crystal; symmetry; system; functional; remark; result; experimental value
Co; Fm-3m; (110) surface, 11.0 Å film; GGA-PBEsol; -; electron work function 4.53 eV; Co (fcc, Fm-3m): work function 5 eV
Zn3Hg2Se3Te2; Cm; -; HSE; -; "lattice parameter a 14.20 Å; cell length b 4.277 Å; c lattice constant 10.51 Å; ρ 6.520 g cm⁻³; nearest-neighbor distance averaged over all atoms 2.551 Å; lattice angle β of the conventional cell 119.6 degrees"; -
InRh2Np2; P4/mbm; -; HSE; -; "DOS near E_F (about ±0.2 eV) 0.509 states/eV per atom; electron spin polarization in an energy window around E_F 13.89 %; max. atomic spin moment m_s 3.154 μB"; -
FeLaSi2; Cmcm; -; r²SCAN+SOC; -; DOS near E_F (about ±0.4 eV) 0.545 states/eV per atom; -
AlB3N4; P-43m; neutral Al vacancy, 64-atom cell; RS-DDH; -; "computed electronic gap between occupied and empty levels 2.581 eV; net spin magnetization integrated over the cell 3 μB; max. atomic spin moment m_s 0.498 μB"; -
GaInO3; Cmc2_1; -; PBEsol+D3(BJ); doubtful: it relaxed to a cell whose proportions differ from the given one's by over 8%; average volume per atom 11.9 Å^3/atom; GaInO3 (P63/mmc): volume 11.42 Å³/atom (diffraction)
Sn2HfGeO8; Immm; -; GGA-PBEsol; -; median of the energy distribution of optical transitions 8.350 eV; -
Pt4Sn3GeSe4; P1; -; PET-OMat-S (machine-learned potential); -; average volume per atom 20.9 Å^3/atom; -
Ni7Pt4Fe5; Pmmm; -; r²SCAN; -; "lattice parameter a 3.664 Å; cell length b 3.671 Å; c lattice constant 14.71 Å"; -
NaKGe2As2; -; (11-20) thin film, about 8 Å thick, with Ag for the outermost Na; HSE; doubtful: the cells may differ in a second way, such as a distortion that only some of them made, so their differences needn't come from the stated change; electron affinity (EA) 2.61 eV; -
Ni2PtSi3; R3m; Si-site Bi (BiSi) (site 1 of 3), 1 in 12; r²SCAN; -; DOS near E_F (about ±0.4 eV) 0.383 states/eV per atom; -
(11-20) Ni3Pt surface; R-3m; 5.2 Å film; r²SCAN; doubtful: the cell isn't fully relaxed; surface energy per unit area 2.18 J m⁻²; -
Pt2SnO6; C2/m; 2D sheet, 1 layer; HISS+SOC; -; effective mass of electrons 1.20 m0; -
W13Nb2Ta; Amm2; -; r²SCAN; -; "DOS near E_F (about ±0.4 eV) 0.377 states/eV per atom; ΔE_mix vs. Amm2 Ta3W13 and Amm2 Nb3W13 1.716 meV atom⁻¹"; -
SnZnCu2Se4; I-42m; Cu-site Bi (BiCu), 1 in 10; HSE; -; "computed largest eigenvalue gap in the neighborhood of the Fermi level 0.530 eV; computed electronic gap between occupied and empty levels 0.000 eV"; undoped SnZnCu2Se4 (kesterite): band gap 1.0 eV (direct)
Zn4Cu2Mg; R-3m; -; r²SCAN; -; DOS near E_F (about ±0.2 eV) 0.181 states/eV per atom; -
(100) SrRbCl2Br surface; P4/mbm; 11.4 Å film; WC; -; IP 6.54 eV; -
Co2AgCu; I4/mmm; (100) surface, 8.9 Å film; EAM (force field); -; surface energy per unit area 1.49 J m⁻²; -
(100) PbCsBr3 surface; Cmcm; 8.9 Å film; GGA-PBEsol; -; surface energy per unit area 0.18 J m⁻²; -
YbAl2Si2; P-3m1; neutral H interstitial, 30-atom cell; GGA-PBEsol; doubtful: the average over energy may be far from the value at the Fermi level itself, and can even change the other way; DOS near E_F (about ±0.4 eV) 1.972 states/eV per atom; -
D88 Zr5Si3; -; -; OFR2; -; DOS near E_F (about ±0.4 eV) 0.510 states/eV per atom; -
NiRu2Mo; -; (100) thin film, about 8 Å thick ({11-20} on the underlying hexagonal axes); GGA-PBEsol; -; computed VBM–CBM gap 0.00 eV; -
(100) FeMnBaP2 surface; I-4m2; 5.7 Å film; GGA-PBEsol; -; surface energy per unit area 1.55 J m⁻²; -
(010) ZnCaBa surface; C2/m; 6.7 Å film; HSE; -; electron work function 2.43 eV; -